Computed values

formula  space group  theory  remark  result  experiment
monoclinic F8MnSb2  C2/m  r2SCAN+U+rVV10  -  band gap pressure coefficient -22.2 meV/GPa; calculated dE_g/d ln V 0.83 eV; calculated rate of change of the minimum vertical gap with the natural logarithm of volume 0.53 eV; normalized volume derivative of the magnetic moment, (V/M)(dM/dV) 0.00; bulk modulus B 37.3 GPa  -
orthorhombic lutetium orthovanadate (LuVO4)  Cmcm  DFT (r2SCAN)  -  band gap pressure coefficient 0.8 meV/GPa; calculated dE_g/d ln V -0.06 eV; calculated rate of change of the minimum vertical gap with the natural logarithm of volume -0.06 eV; bulk modulus B 73.3 GPa  LuVO4 (I41/amd): pressure slope of the gap = 18.9 meV/GPa (by optical absorption, on a single crystal), bulk modulus = 147 GPa (powder, high-pressure X-ray diffraction in methanol-ethanol)
rhombohedral K3O3PS  R3c  DFT (r2SCAN)  -  band gap pressure coefficient 158 meV/GPa; calculated dE_g/d ln V -4.87 eV; calculated rate of change of the minimum vertical gap with the natural logarithm of volume -4.87 eV; bulk modulus B 30.8 GPa  -
C4H4CuN4O6  Pmna  r2SCAN+rVV10  -  band gap pressure coefficient 6.7 meV/GPa; calculated dE_g/d ln V -0.18 eV; calculated rate of change of the minimum vertical gap with the natural logarithm of volume -0.28 eV; normalized volume derivative of the magnetic moment, (V/M)(dM/dV) 0.10; bulk modulus B 26.8 GPa  -
monoclinic Ag3GaO8P2  C2/m  DFT (r2SCAN)  -  band gap pressure coefficient 16.7 meV/GPa; calculated dE_g/d ln V -1.73 eV; calculated rate of change of the minimum vertical gap with the natural logarithm of volume -4.22 eV; bulk modulus B 104 GPa  -
monoclinic CdMgSe2  Cm  r2SCAN+rVV10  -  band gap pressure coefficient 63.5 meV/GPa; calculated dE_g/d ln V -3.31 eV; calculated rate of change of the minimum vertical gap with the natural logarithm of volume -3.31 eV; bulk modulus B 52.1 GPa  -
orthorhombic gadolinium fluoride sulfate (Gd(SO4)F)  Pnma  DFT (r2SCAN)  -  band gap pressure coefficient 78.0 meV/GPa; calculated dE_g/d ln V -8.05 eV; calculated rate of change of the minimum vertical gap with the natural logarithm of volume -8.05 eV; normalized volume derivative of the magnetic moment, (V/M)(dM/dV) 0.01; bulk modulus B 103 GPa  -
Ag2MgSiS4  I-42m  DFT (r2SCAN)  -  band gap pressure coefficient 53.4 meV/GPa; calculated dE_g/d ln V -3.42 eV; calculated rate of change of the minimum vertical gap with the natural logarithm of volume -2.95 eV; bulk modulus B 64.1 GPa  -
apatite-type BrO12P3Sr5  -  DFT (r2SCAN)  -  band gap pressure coefficient 66.0 meV/GPa; calculated dE_g/d ln V -4.65 eV; calculated rate of change of the minimum vertical gap with the natural logarithm of volume -5.13 eV; bulk modulus B 70.4 GPa  -
cubic CdCl8Na6  Fm-3m  DFT (r2SCAN)  -  band gap pressure coefficient 27.1 meV/GPa; calculated dE_g/d ln V -0.62 eV; calculated rate of change of the minimum vertical gap with the natural logarithm of volume -0.62 eV; bulk modulus B 23.0 GPa  -
tetragonal BaO5Pr2Zn  I4/mcm  DFT (r2SCAN)  4f levels left out  band gap pressure coefficient -7.7 meV/GPa; calculated dE_g/d ln V 0.96 eV; calculated rate of change of the minimum vertical gap with the natural logarithm of volume -0.05 eV; bulk modulus B 125 GPa  -
tetragonal BeP4Si2Zn  I-4  DFT (r2SCAN)  -  band gap pressure coefficient -21.9 meV/GPa; calculated dE_g/d ln V 2.12 eV; calculated rate of change of the minimum vertical gap with the natural logarithm of volume 2.21 eV; bulk modulus B 96.6 GPa  -
orthorhombic KLiO  Cmce  DFT (r2SCAN)  -  band gap pressure coefficient 192 meV/GPa; calculated dE_g/d ln V -6.55 eV; calculated rate of change of the minimum vertical gap with the natural logarithm of volume -6.55 eV; bulk modulus B 34.2 GPa  -
FeSeS  Pmn21  DFT (r2SCAN)  -  band gap pressure coefficient 6.9 meV/GPa; calculated dE_g/d ln V -0.95 eV; calculated rate of change of the minimum vertical gap with the natural logarithm of volume -1.24 eV; bulk modulus B 138 GPa  -